Calculated properties

| Crystal | Space group | Case | Method | Remark | Result | experiment |
|---|---|---|---|---|---|---|
| 3R-niobium(IV) sulfide | - | - | vdW-DF3-opt2 | - | volume 19.1 Å³/atom | - |
| Ba2CaO3 | C2/c | +3.6% [001]/[010] shear strain | PBEsol | without LO-TO splitting | maximum zone-center phonon frequency (no LO-TO splitting) 551 1/cm | - |
| BaSr2Tl3S3Cl3 | Cm | - | sX-LDA | - | calculated VBM–CBM gap 2.97 eV | - |
| IrRu3 | P63/mmc | - | revTPSS | - | calculated VBM–CBM gap 0.00 eV | - |
| Ga2AlNAs2 | P3m1 | - | r2SCAN | - | density of states within about 0.2 eV of the Fermi energy 0.078 states/eV per atom | - |
| Mg3Hf4Zr2N3 | P-1 | - | HSE06 | - | calculated VBM–CBM gap 0.00 eV | - |
| beta-carborundum | - | +1.5% [110]/[001] shear strain | PBEsol | without LO-TO splitting | maximum zone-center phonon frequency (no LO-TO splitting) 795 1/cm | unstrained SiC (3C (zinc blende), F-43m): highest zone-centre phonon 797.5 cm⁻¹ (292 K, FTIR reflectance) |
| Mg2Zr2Ag | I4/mmm | - | PBEsol | without LO-TO splitting | maximum zone-center phonon frequency (no LO-TO splitting) 231 1/cm | - |